Computed values

[DFT (LDA)] tetragonal MnFe2Cd (P4/mmm, tetragonal): calculated Eg = 0.0 eV
[evGW0@r²SCAN] orthorhombic SrInGaO4 (Imma, orthorhombic), in the BaInGaO4 lattice: calculated Eg = 3.2 eV
[DFT-HSE06] tetragonal BaLa2FeS5 (I4/mcm, tetragonal), ferromagnetic: calculated Eg = 1.6 eV
[DFT-HSE06] trigonal W2Ru7Ir (P3m1, trigonal): calculated Eg = 0.0 eV
[HISS] orthorhombic NbCu2 (Immm, orthorhombic): calculated Eg = 0.0 eV
[HSE12s] trigonal PtTe2 (platinum ditelluride) (P-3m1, trigonal), ε_biax = -1% in the (0001) plane: calculated Eg = 0.0 eV [experiment: PtTe2 (layered 1T, P-3m1): band gap = 0.5 eV (monolayer, scanning tunneling spectroscopy)]
[PBEsol0] rhombohedral CaZnSeTe (R3m, rhombohedral): calculated Eg = 1.6 eV
[DFT-HSE06] hexagonal Sc2AsTe (P63/mmc, hexagonal): calculated Eg = 0.0 eV
[DFT-HSE06] monoclinic Au2CdGeS3Se (Cm, monoclinic): calculated Eg = 1.2 eV
[MVS] monoclinic K3CeP2S8 (P21/c, monoclinic): calculated Eg = 0.9 eV
[HISS] trigonal Ni7PtSn8 (P-3m1, trigonal), ε_[1-100] = -2.25%, uniaxial: calculated Eg = 0.0 eV
[DFT-HSE06] RbInBiH (P3m1): calculated Eg = 0.4 eV
[WC] trigonal Ti2Au4Cd3 (P-3m1, trigonal): calculated Eg = 0.0 eV
[evGW@r²SCAN] orthorhombic Mg2AlSbN4 (Pmn21, orthorhombic): calculated Eg = 3.9 eV
[DFT-HSE06] tetragonal Sc5Sb4S (I4/mmm, tetragonal): calculated Eg = 0.0 eV
[HSE06+D3] monoclinic ordered Hf0.25Zr0.75Se3 (Cm, monoclinic), ε_[010] = +3%, uniaxial: calculated Eg = 1.4 eV
[B3PW91] rhombohedral TiPt2S6 (R-3, rhombohedral), under 3 GPa pressure: calculated Eg = 1.6 eV
[DFT-PBEsol] VPdAu (Pmmm), -2% uniaxial strain along [001]: calculated Eg = 0.0 eV
[DFT-r2SCAN] tetragonal ZrRhAl5 (P4/mmm, tetragonal), ε_biax = -2.4% in the (100) plane: calculated Eg = 0.0 eV
[BLYP] tetragonal Ba2ScC4 (I4/mmm, tetragonal): calculated Eg = 0.0 eV
[DFT-HSE06] CrAsS4 (C2/m), started as C2: calculated Eg = 1.4 eV
[DFT-HSE06] monoclinic Li2AgTaSeS3 (Cm, monoclinic), Cm-type order, 50% pairs of dissimilar atoms: calculated Eg = 1.2 eV
[SOGGA] AgAu5Sn4Sb4 (P-1), at 1 GPa: calculated Eg = 0.0 eV
[HSE06+D3] hexagonal LuHI2 (P63/mmc, hexagonal), +1.6% [11-20] uniaxial strain, lateral dimensions fixed: calculated Eg = 3.8 eV